Compound, Space group, System, measured, Method, Remark, Result
MgCdSn2O6 (magnesium cadmium tin oxide), Pmn2_1, -, -, DFT-PBEsol, -, calculated band gap 1.56 eV
BaSrTi2O6 (barium strontium titanium oxide), P4/mmm, -, "BaSrTi2O6 (alloy, Pm-3m): smallest direct gap = 3.96 eV (film, optical transmittance)", DFT-HSE06, -, calculated smallest direct gap 3.308 eV
Cd3HgZnTe5 (cadmium mercury zinc telluride), Cm, -, -, Stillinger-Weber (force field), -, lowest optical phonon at the zone centre (negative if imaginary) 40.28 cm⁻¹
ScIn2BN4, P3m1, -, -, MACE-MPA-0 (machine-learned potential), -, energy of formation -0.26 eV/atom
Mg6MnO8, Fm-3m, -, -, DFT-PBEsol, doubtful, hole mass (harmonic mean over directions) 5.927 m_e
InGa2AlO6 (indium gallium aluminum oxide), Cm, biaxially strained by -0.8% in the (001) plane, -, DFT-PBEsol, -, mean electron mass 0.26 m_e
CaPbO3 (calcium lead oxide), I4/mcm, -, -, WC, doubtful: the gap is so narrow that the bands may be inverted, hole mass (harmonic mean over directions) 1.033 m_e
Si2CO6, C2, "ε_[010] = -1.2%, uniaxial", -, HSE06@PBE, -, calculated band gap 8.49 eV
Si3CGe2, P3m1, biaxially strained by -0.5% in the (10-10) plane, -, vdW-DF, -, density of states within about 0.2 eV of the Fermi level 0.099 states/eV per atom
Ag5LiF6 (silver lithium fluoride), P-3m1, biaxially strained by -2% in the (0001) plane, -, DFT-PBE, -, volume 13.5 Å³/atom
Ir2PtPdSi4, Pm, -, -, optB86b-vdW, doubtful: it includes the strain energy of another functional's geometry, energy of formation -0.67 eV/atom
TlCl (thallium chloride), Fm-3m, -, TlCl (Pm-3m): volume = 29.68 Å³/atom (diffraction), DFT-PBE, -, volume 34.7 Å³/atom